Calculations on orthorhombic Sc6Ge in Amm2 with r2SCAN meta-GGA yield a calculated energy gap of 0.00 eV. Calculations on orthorhombic UTi in Pmma with DFT (PBEsol) yield a calculated energy gap of 0.00 eV. Calculations on monoclinic BaIr(PO4)2 in C2/m with HSE06 hybrid DFT yield a calculated energy gap of 1.56 eV. With HSE06 hybrid DFT, we obtain for MgZn3O4 in I4/mmm a calculated energy gap of 3.16 eV. In the lab, MgZn3O4 (alloy, P63mc) shows a band gap of 3.83 eV (film, optical absorption). With r²SCAN+rVV10, we obtain for monoclinic VCu3P2 in P21/m a calculated energy gap of 0.00 eV. Calculations on orthorhombic BiCoGeO5 in Pbam with r²SCAN+U+rVV10 yield a calculated energy gap of 0.52 eV. Calculations on monoclinic Cu4AlP2 in Cm with r²SCAN+rVV10 yield a calculated energy gap of 0.00 eV. With G0W0 with spin-orbit coupling, we obtain for monoclinic KSbTe2 in C2/c a calculated energy gap of 1.50 eV. With HSE06 hybrid DFT, we obtain for monoclinic YBe[BO3(OH)](OH) in P21 a calculated energy gap of 6.64 eV. With HSE06 hybrid DFT, we obtain for triclinic Zr3NS4O17F5 in P1 a calculated energy gap of 3.16 eV. With r2SCAN meta-GGA, we obtain for monoclinic AuAl in C2/m a calculated energy gap of 0.00 eV. When AuAl (phase not stated) is measured, the band gap is 0 eV (metallic, no gap). With HSE06 hybrid DFT, we obtain for α-BeCl2 in Ibam a calculated energy gap of 7.87 eV. With r2SCAN meta-GGA, we obtain for monoclinic PtSc2ZrO6 in Cm a calculated energy gap of 1.47 eV. Calculations on tetragonal Cu6PdAl7Se14 in P-4m2 with DFT (PBEsol) yield a calculated energy gap of 0.00 eV. With DD-RSH-CAM with spin-orbit coupling, we obtain for AgSnF5·H2O in Pc a calculated energy gap of 7.58 eV. Calculations on HgMn4Te4 in P4/nmm with HSE06 hybrid DFT yield a calculated energy gap of 1.03 eV. Calculations on orthorhombic Sr4SiSe2 in Pnma with r2SCAN meta-GGA yield a calculated energy gap of 0.00 eV. Calculations on tetragonal MnFe2Al2 in I4mm with r2SCAN meta-GGA yield a calculated energy gap of 0.00 eV. With HSE06 hybrid DFT, we obtain for hexagonal ZrNH in P-62m a calculated energy gap of 1.89 eV. Calculations on monoclinic Rb7K2Pt2C4I5 in P21/m with HSE06 hybrid DFT yield a calculated energy gap of 1.63 eV. With HSE06 hybrid DFT, we obtain for tetragonal CrHfF6 in I4/mmm a calculated energy gap of 3.93 eV. Calculations on TmB18C3 in Imm2 with r2SCAN meta-GGA (remark: 4f levels left out) yield a calculated energy gap of 2.42 eV. Calculations on cubic Ca4TiAs4 in P-43n with HSE06 hybrid DFT yield a calculated energy gap of 2.06 eV. Calculations on cubic Cs2CuGaCl6 in Fm-3m with HSEsol yield a calculated energy gap of 1.32 eV.